Calculated properties

1. CeWO4Cl (space group Pc): DFT (r2SCAN) E_form -2.8 eV atom⁻¹
2. NaNO2 (space group Imm2): SCAN E_form -0.9 eV atom⁻¹ [observed: formation enthalpy = -85.9 kcal/mol (298 K)]
3. sodalite-type Ca₄Al₆WO₁₆ (space group I4̄3m): DFT (r2SCAN) average volume per atom 15 Å^3/atom [observed: volume = 14.85 Å³/atom (diffraction)]
4. bromellite (beryllia): PBEsol, harmonic, on the crystal relaxed again in that maximum phonon frequency at Γ with the non-analytical term correction 1083 cm^-1 [observed: zone-centre LO phonon = 1095 cm⁻¹ (wurtzite (bromellite), A1)]
5. rock-salt lithium chloride (space group Fm3̄m): HSEsol average volume per atom 16 Å^3/atom [observed: volume = 17.00 Å³/atom (diffraction)]
6. 2MC-Sb₅O₇I: HSE06+D3 E_form -1.2 eV atom⁻¹
7. CaZnOS (space group P63mc): optB86b-vdW E_form -2.0 eV atom⁻¹
8. HgSO₄ (mercuric sulfate) (space group Pmn2₁): DFT (r2SCAN) binding energy per atom relative to free atoms 3.56 eV atom⁻¹
9. YB₆ (yttrium hexaboride) (space group Pm3̄m): MS2 bulk modulus B0 181 GPa [observed: bulk modulus = 165.9 GPa (cubic CaB6-type, 300 K, synchrotron X-ray diffraction in diamond anvil cell)]
10. cubic vanadium monoxide: r2SCAN0 unit-cell edge length a 4.298 Å [observed: a = 4.073 Å (NaCl type, 298 K)]
11. tarapacaite (potassium chromate(VI)): rev-vdW-DF2 (remark: without LO-TO splitting) highest optical phonon frequency at Γ 947 cm^-1
12. GdB₆ (gadolinium hexaboride) (space group Pm3̄m): r2SCAN+D4 elastic stiffness constant C33 498 GPa, elastic stiffness constant C44 56.2 GPa, elastic stiffness constant C66 56.2 GPa [observed: C44 = 42 GPa (single crystal, 200 K, ultrasonic)]
13. KInSe₂ (space group C2/c): MS2 E_form -0.9 eV atom⁻¹
14. Nb₂CAs MAX phase (space group P6₃/mmc): r2SCAN+rVV10 (remark: without LO-TO splitting) highest optical phonon frequency at Γ 606 cm^-1
15. Co2Si (space group Pnma): rVV10 E_form -0.4 eV atom⁻¹ [observed: formation enthalpy = -27.6 kcal/mol (Co2Si type, orthorhombic)]
16. LiYbW₂O₈ (space group P2/c): revPBE+D3 magnetic moment per atom 0.1 μB per atom